Computed values

Task: estimate the DFT-PBEsol result for barium titanium tin oxide (Ba₂TiSnO₆) in P4/mmm (biaxially strained by -1.2% in the (001) plane).
Answer: strain normal to the (001) plane 0.815 %

Q: What does PBE+D3(BJ) give for NbReS₂Te₂ in P-6m2?
A: The density is 8.347 g/cm³, the mean distance to the nearest neighbour is 2.587 Å, the lattice constant a is 3.336 Å, the lattice constant c is 12.36 Å and the mean distance from the Nb site to its 6 nearest neighbours is 2.472 Å.

Task: estimate the PBEsol+D3 result for Al2AsBi in P3m1 (remark: without LO-TO splitting).
Answer: highest zone-center phonon frequency 358 cm⁻¹

Task: estimate the rev-vdW-DF2 result for copper lead tin sulfide (Cu₂PbSnS₅) in P3m1 (at 1 GPa).
Answer: lattice constant a 3.699 Å, lattice constant c 14.47 Å, density 5.941 g/cm³, mean distance to the nearest neighbour 2.529 Å, shortest distance from Sn to its first shell of neighbours 2.580 Å and longest distance from Sn to its first shell of neighbours 2.754 Å

Task: estimate the DFT-PBE result for Ga2AsBi in P3m1 (+2% uniaxial strain along [1-100]).
Answer: lattice constant a 4.359 Å, lattice constant c 7.092 Å, density 6.110 g/cm³, mean distance to the nearest neighbour 2.585 Å, shortest distance from Ga to its first shell of neighbours 2.518 Å and longest distance from Ga to its first shell of neighbours 2.785 Å

Task: estimate the DFT-r2SCAN result for fcc Cd.
Answer: density of states within about 0.2 eV of the Fermi level 0.368 states/eV per atom, mean Fermi velocity 15.13 10⁵ m/s, elastic constant C11 76.77 GPa, elastic constant C12 40.02 GPa and elastic constant C44 -5.83 GPa

Q: What does revTPSS give for potassium scandium zirconium oxide (KScZr₂O₆) in Amm2?
A: The mean electron effective mass is 1.52 electron masses.

Q: What does PBE+U give for Gd₃Ge₂Si₃ in P-62c?
A: The largest spin moment on one atom is 6.930 μB.

Q: What does GFN1-xTB (tight binding) give for Mo₆PbS₈ Chevrel phase (biaxially strained by +1.2% in the (0001) plane)?
A: The density of states within about 0.4 eV of the Fermi level is 0.632 states/eV per atom, the energy relative to the unstrained cell is 2.726 meV/atom and the mean in-plane stress, positive in tension is 1.624 GPa.

Q: What does DFT-PBEsol give for strontium vanadium tin sulfide (Sr₂VSnS₆) in P-3m1?
A: The net magnetic moment is 0.10 μB per atom.

Q: What does HSE06@PBE give for magnesium zinc hafnium oxide (MgZnHf₂O₆) in R3 (biaxially strained by +1% in the (11-20) plane)?
A: The calculated smallest direct gap is 5.977 eV.

Q: What does SevenNet-0 (machine-learned potential) give for BaTiCO in P3m1 (remark: doubtful: it relaxed to a cell whose proportions differ from the given one's by over 8%; without LO-TO splitting)?
A: The highest zone-center phonon frequency is 619 cm⁻¹.

Q: What does DFT (LDA) give for 211 MAX phase V₂AlC ([11-20] axis strained uniaxially by +1.2%)?
A: The calculated band gap is 0.00 eV.
Experiment gives unstrained V2AlC (MAX phase, P63/mmc) a band gap of 0 eV (a metal, no gap).

Q: What does DFT-r2SCAN give for lanthanum carbide (LaC₂) in I4/mmm (fixed YC₂ cell)?
A: The lowest optical phonon at the zone centre (negative if imaginary) is 370.2 cm⁻¹.

Q: What does r2SCAN+rVV10 give for HfZr4C2N3 in R-3m (+1.2% uniaxial strain along [0001])?
A: The calculated band gap is 0.00 eV.

Q: What does MACE-MPA-0 (machine-learned potential) give for tantalum niobium phosphide (TaNb₃P₄) in Pmmm (remark: without LO-TO splitting)?
A: The highest zone-center phonon frequency is 335 cm⁻¹.

Task: estimate the DFT-PBEsol result for MgPbBi₂ intermetallic in P4/mmm (biaxially strained by +2.4% in the (001) plane, cell otherwise fixed) (remark: doubtful).
Answer: energy relative to the unstrained cell 9.271 meV/atom

Task: estimate the PBE+U result for BaNi₂Si₂O₈ in P-3m1.
Answer: net magnetic moment 0.00 μB per atom

Task: estimate the DFT-PBEsol result for lutetium indium gallium oxide (LuInGa₂O₆) in R3 (biaxially strained by +1.6% in the (0001) plane) (remark: doubtful).
Answer: hole mass (harmonic mean over directions) 2.165 m_e

Task: estimate the PET-MAD-S 1.6 (machine-learned potential) result for indium scandium aluminum oxide (InScAl₂O₆) in P2₁/c (biaxially strained by -0.5% in the (001) plane).
Answer: volume 10.8 Å³ per atom

Task: estimate the r2SCAN+rVV10 result for rutile-type ZrO₂ in P4₂/mnm (remark: doubtful: it includes the strain energy of another functional's geometry).
Answer: energy relative to the P21/c structure 73.42 meV/atom

Task: estimate the PBE+D3(BJ) result for a two-dimensional crystal of calcium lead iodide (CaPb₃I₈) (in-plane εxx = εyy = +1.5%).
Answer: calculated smallest direct gap 3.058 eV

Q: What does rigid-ion Morse (force field) give for TiSi₂O₆ in C222?
A: The volume is 15.5 Å³ per atom.

Task: estimate the Stillinger-Weber (force field) result for zinc cadmium telluride (ZnCd₅Te₆) in P31m (biaxially strained by +2% in the (0001) plane).
Answer: volume 33.8 Å³ per atom

Task: estimate the r2SCAN+D3(BJ) result for In3PSb2 in I4/mmm (+1.6% uniaxial strain along [001]).
Answer: density of states within about 0.2 eV of the Fermi level 0.563 states/eV per atom

Q: What does DFT-PBE give for cadmium zinc tungsten oxide (CdZnW₂O₈) in P2 (biaxially strained by +3% in the (010) plane, cell otherwise fixed)?
A: The calculated band gap is 2.92 eV.

Task: estimate the DFT-PBE result for HfSnSi₂O₈ in I-4m2 (biaxially strained by -3.6% in the (001) plane).
Answer: lattice constant a 6.370 Å, lattice constant c 6.216 Å, density 6.337 g/cm³, mean distance to the nearest neighbour 1.700 Å, shortest distance from Si to its first shell of neighbours 1.627 Å and longest distance from Si to its first shell of neighbours 1.637 Å

Task: estimate the DFT-PBE result for NdLaCo₁₀ intermetallic in Pmmm (biaxially strained by -1.5% in the (100) plane).
Answer: volume 14.0 Å³ per atom

Task: estimate the GW (G0W0@PBE) result for KNbSe2 in P63/mmc.
Answer: calculated band gap 0.97 eV

Task: estimate the HSE06@PBE result for epsilon-InSe in P-6m2 (-0.8% biaxial strain in the (0001) plane).
Answer: calculated smallest direct gap 1.051 eV
As measured, unstrained InSe (P-6m2) has a band gap of 1.31 eV (4 K, near-band-edge photoluminescence peak).

Q: What does DFT-PBEsol give for zinc-blende SiGe in F-43m?
A: The volume is 21.3 Å³ per atom.

Q: What does PET-MAD-S 1.6+D3(BJ) (machine-learned potential) give for strontium lead tin fluoride (Sr₂PbSnF₈) in P4mm?
A: The volume is 15.8 Å³ per atom.